Calculated properties

[SCAN] AlOCl (space group Pmmn): volume = 15.1 Å³/atom; vs experimental value: volume 16.71 Å³/atom (diffraction)
[r²SCAN+U] LuFe₂CrO₆ (space group P1): largest atomic moment = 3.95 μB, magnetisation = 0.14 T, lead of parallel spins over the best other order = -152 meV per magnetic atom
[r²SCAN] ScAlO₃ perovskite (space group Pnma): bulk modulus = 134 GPa; vs experimental value: bulk modulus 218 GPa (isothermal equation of state from diffraction to 5.2 GPa)
[r²SCAN+U] MoSbO₄ (space group I4₁md): bulk modulus = 203 GPa
[r²SCAN] Mg₂Rh₅AlB₂ (space group P4/mbm): volume = 12.6 Å³/atom
[r²SCAN+rVV10] SrCa3Pb2Sn2Po6Te2 (space group Fmmm), (001) surface: surface energy = 0.38 J/m2
[Slack's formula on r²SCAN's elastic constants] MnAl2O5 (space group Cmcm): lattice thermal conductivity at 300 K by Slack's formula = 21.5 W/(m K)
[r²SCAN+rVV10] YSe₂F (space group P2₁/m): net moment = 0.00 μB/atom
[r²SCAN+rVV10] ordered Hg₀.₄Zn₀.₆O (space group Pc): energy of formation = -1.16 eV/atom
[r²SCAN+rVV10] Pd3Te2 (space group R32): volume = 21.1 Å³/atom
[r²SCAN+rVV10] GaMoSbSe₅ (space group P1): density = 5.54 g/cm³, energy above competing phases = 51 meV/atom, cohesive energy = 3.71 eV/atom
[r²SCAN+rVV10] FeTa2Te6 (space group C2/m): density = 8.40 g/cm³, cohesive energy = 4.36 eV/atom, states at Fermi level = 0.30 per eV per atom
[r²SCAN] orthorhombic GeS (space group Pnma): net moment = 0.00 μB/atom
[r²SCAN+rVV10] HgBeSe2 (space group C2/c): volume = 23.4 Å³/atom
[r²SCAN+U] CoHf₂O₅ (space group P2₁/m): density = 8.94 g/cm³, energy above competing phases = 28 meV/atom
[r²SCAN+rVV10] MoP₂S₂ (space group P-3m1): shear modulus = 35 GPa, Young's modulus = 83 GPa
[r²SCAN] YTi₄N₅ (space group C2/m): volume = 10.5 Å³/atom
[r²SCAN] MnPd₂Zn(012) surface (space group Pmma): work function = 4.56 eV
[r²SCAN+U] BaSr2Cu3O6 (space group P6/mmm): calculated least direct gap = 0.91 eV
[r²SCAN] ordered HfZrMn₃In₀.₅Ga₀.₅ (space group R-3m): bulk modulus = 93 GPa
[r²SCAN+DMFT at 600 K with a fixed double counting, paramagnetic] NiPd₅Tl₂H₂ (space group P4/mmm), double counting: fixed, bands: r2scan, kelvin: 600: paramagnet's gap by DMFT = 0.0 eV, mass enhancement by DMFT = 1.37, electronic heat capacity coefficient γ by DMFT, per formula unit = 4.4 mJ/(mol K²), paramagnet's largest lasting local moment along one axis by DMFT = 0.11 μB, largest instantaneous local moment along one axis by DMFT = 0.97 μB
[r²SCAN] La₃Th₃PaO₁₃ (space group R3): net moment = 0.00 μB/atom
[r²SCAN] TiRu₂O₆ (space group I4/mmm): density = 6.93 g/cm³, energy above competing phases = 216 meV/atom, cohesive energy = 5.50 eV/atom
[r²SCAN] BaTi2PdAs4 (space group P-1): energy of formation = -0.94 eV/atom
[r²SCAN+U] MgMnTc2O6 (space group R3): bulk modulus = 162 GPa
[r²SCAN+U] Y₂VMoO₆ (space group P2₁/c): density = 5.90 g/cm³, energy above competing phases = 6 meV/atom
[r²SCAN] MnIn2AlO6 (space group P-6m2): net moment per magnetic atom with spins free to turn = 0.00 μB
[r²SCAN] cubic sodium tungsten bronze (NaWO₃): energy of formation = -2.29 eV/atom
[r²SCAN+U+rVV10] MnFe₂O₄ (space group R3m): largest atomic moment = 4.08 μB, magnetisation = 0.00 T, lead of parallel spins over the best other order = -227 meV per magnetic atom; vs experimental value: MnFe2O4 (spinel, Fd-3m): ordered moment 4.6 μB (powder, for Mn, 4.2 K, mean over tetrahedral A site, about 81% Mn, rest Fe, neutron diffraction), saturation magnetisation 0.515 T (290 K)
[r²SCAN] B2 MnZn (space group Pm-3m), (100) surface: surface energy = 1.66 J/m2
[r²SCAN] Zr₂Re₃Zn(0001) surface (space group R-3m): work function = 3.59 eV
[r²SCAN] HfTiC (space group P4/mmm): shear modulus = 127 GPa, Young's modulus = 310 GPa